Simulation summary

At the r2SCAN+rVV10 level, Rb2BaMgBr6 (Fm-3m) shows a magnetic moment of 0.00 μB per atom.
At the r2SCAN+rVV10 level, (NH4)2MnCl6 (I4/m) shows a magnetic moment of 0.00 μB per atom.
According to r2SCAN+U+rVV10, Mn(OH)3 (P1) has a largest atomic moment of 4.07 μB, a magnetisation of 0.90 T and a lead of parallel spins over the best other order of 15 meV per magnetic atom.
According to PBE, Li4OsO6 (C2/m) has a density of 4.83 g/cm³, an energy above competing phases of 9 meV/atom and a cohesive energy of 4.64 eV/atom.
According to r2SCAN, PdV4S8 (I-4m2) has a magnetic moment of 0.00 μB per atom.
According to PBEsol, Ti3O (R-3m) has a volume of 13.1 Å³ per atom. When Ti3O (P-31c) is measured, the volume is 13.72 Å³/atom (diffraction).
At the HSE06 level, Cs2SiF6 (Fm-3m) shows a calculated least direct gap of 9.32 eV.
According to r2SCAN, Li4HgAs2Se8 (P-4) has a volume of 24.9 Å³ per atom.
According to r2SCAN+U, tetragonal SrCrO3 (P4/mmm) has a formation energy of -2.62 eV per atom.
At the PBE level, TlNi2Se3 (P-3m1) shows a density of 6.98 g/cm³, an energy above competing phases of -21 meV/atom, a cohesive energy of 3.57 eV/atom and a states at Fermi level of 0.07 per eV per atom.
At the r2SCAN level, InSBr (P21/c) shows a formation energy of -0.88 eV per atom.
According to r2SCAN, MgBe2H6 (C2/c) has a density of 1.03 g/cm³, an energy above competing phases of 17 meV/atom and a cohesive energy of 2.72 eV/atom.